When CdSe₃Zn₂ [P6₃mc, #186] is calculated with LDA+U, the theoretical lowest direct band-gap energy E_dir is 0.748 eV. When HfMoNa₂O₆ [R3, #146] is calculated with PBEsol, the theoretical lowest direct band-gap energy E_dir is 1.822 eV. When ordered Zr₀.₇₅Hf₀.₂₅O₂ [P4̄m2, #115] (+2.25% biaxial strain in the (001) plane) is calculated with GW (G0W0@PBE), the theoretical lowest direct band-gap energy E_dir is 5.265 eV. When macedonite (O₃PbTi) is calculated with GW (G0W0@LDA), the theoretical lowest direct band-gap energy E_dir is 3.770 eV. We ran HSE06+D3(BJ) on cubic perovskite AlBiO₃ and found that its theoretical lowest direct band-gap energy E_dir is 2.943 eV. When AgAsO₃ [C2/c, #15] is calculated with PBE0@PBE, the theoretical lowest direct band-gap energy E_dir is 3.091 eV. When Ga0.75Al0.25N (alloy, P63mc) is measured, the band gap is 3.95 eV (film, 106 nm, 300 K, spectroscopic ellipsometry). We ran LDA on ordered Ga₀.₇₅Al₀.₂₅N [P3m1, #156] and found that its theoretical lowest direct band-gap energy E_dir is 2.325 eV. When Cd₂Cl₆Zn [C2/m, #12] (+1.6% biaxial strain in the (010) plane, other dimensions held) is calculated with GLLB-SC, the theoretical lowest direct band-gap energy E_dir is 6.160 eV.